Simulation summary

compound & space group & case & measured & functional & mean atomic volume [Å3/atom] \\
\hline
CsUZrTe$_{5}$ & No. 51 & - & volume 34.21 Å³/atom (153 K, diffraction) & r2SCAN & 36.5 \\
Hf3BN2 & Immm & - & - & vdW-DF-cx & 12.3 \\
barium ferromolybdate & No. 123 & - & Ba2FeMoO6 (Fm-3m): volume 13.13 Å³/atom (diffraction) & PBEsol & 12.9 \\
Zr$_{6}$IrBiSb & No. 190 & - & - & r2SCAN & 22.3 \\
Bi$_{2}$InO$_{4}$F & No. 12 & - & - & PBEsol & 13.8 \\
InGa$_{2}$AlAs$_{4}$ & No. 6 & +0.75% strain applied along the [100] axis & - & PBEsol & 24.3 \\
iron(III) antimonate & No. 109 & ε$_{biax}$ = +2.4% in the (001) plane & - & r2SCAN & 11.4 \\
Ga$_{7}$N$_{5}$P$_{2}$ & No. 119 & +2% strain applied along the [001] axis & - & PET-OMAD-S (machine-learned potential) & 13.6 \\